Calculated properties

PBEsol run on (0001)-oriented Hg1 Sn3 surface in P6₃/mmc, 8.2 Å film finished: calculated E_g = 0.00 eV
PBEsol0 run on Ge3 O8 Si1 in P3m1 finished: calculated E_g = 6.18 eV
PBEsol run on halite (NaCl) finished: calculated E_g = 5.02 eV; vs experiment: optical gap = 7.9 eV (lowest absorption peak)
HSE06 run on InP, (110) film, about 8 Å thick, with Y for the outermost In finished: calculated E_g = 1.12 eV
HSEsol run on (0 1 0)-oriented Hf1 O2 surface in P2₁2₁2, 5.1 Å film finished: calculated E_g = 4.38 eV; vs experiment: bulk Hf1 O2 (monoclinic, P21/c): band gap = 5.8 eV
PBEsol+D3(BJ) run on (1 1 1)-oriented α-Sn surface in Fd3̄m, 11.5 Å film, hydrogen-capped finished: calculated E_g = 0.00 eV; vs experiment: bulk Sn (α, Fd-3m): band gap = 0.0 eV (300 K)
LDA run on Al1 Ni1, (110)-cut slab, about 12 Å thick finished: calculated E_g = 0.00 eV
HSE06 run on In1 N3 Sc1 Y1 in I4mm finished: calculated E_g = 1.75 eV
revPBE+D3(BJ) run on Al3 In1 O10 P2 in P1 finished: calculated E_g = 3.72 eV
HSE06 run on ferroelectric LiTaO3 in R3c, (11-20) surface, 5.2 Å film finished: calculated E_g = 5.43 eV; vs experiment: bulk LiTaO3 (R3c): band gap = 4.8 eV (powder, UV-vis diffuse reflectance)
LDA run on (0 0 1)-oriented scheelite-type ZrSiO₄ surface, 10.6 Å film finished: calculated E_g = 3.95 eV; vs experiment: bulk ZrSiO4 (phase not stated): band gap = 6.5 eV (approximate)
HSE06@PBE run on Mo2 Sn6 W1 in C222 finished: calculated E_g = 0.52 eV
PBEsol run on Al5Ga3Te4Se4, sheet finished: calculated E_g = 1.20 eV
PBE0@PBE run on (101̄0)-oriented hexagonal CdTe surface, 7.9 Å film finished: calculated E_g = 2.77 eV; vs experiment: CdTe (P63mc): band gap = 1.47 eV (film, UV-Vis absorption)
PW91 run on (0 0 1)-oriented B20 RhSn surface, 5.1 Å film finished: calculated E_g = 0.00 eV
PBE0+D3(BJ)-ATM run on Zn2SeS in P3m1, (11-20) surface, 7.8 Å film finished: calculated E_g = 4.15 eV